First-principles data

TPSS gives zinc-blende ZnS a mean atomic volume of 19.8 Å^3/atom. Measurements on it find a volume of 20.51 Å³/atom (diffraction).

DFT (PBEsol) gives trigonal silver aluminum sulfide (AgAlS₂) (P3m1, trigonal) (uniaxial [0001] strain of +1.5%) a mean atomic volume of 18.0 Å^3/atom. In experiments on unstrained AgAlS2 (P3m1), the volume is 18.14 Å³/atom (diffraction).

WC predicts that aluminum antimonide (AlSb) has a mean atomic volume of 29.5 Å^3/atom. Experiment gives it a volume of 28.86 Å³/atom (diffraction).

PET-OMAD-S (machine-learned potential) gives Cu3Au-type Pt₃Sn (external pressure of 9 GPa) a B0 of 252 GPa.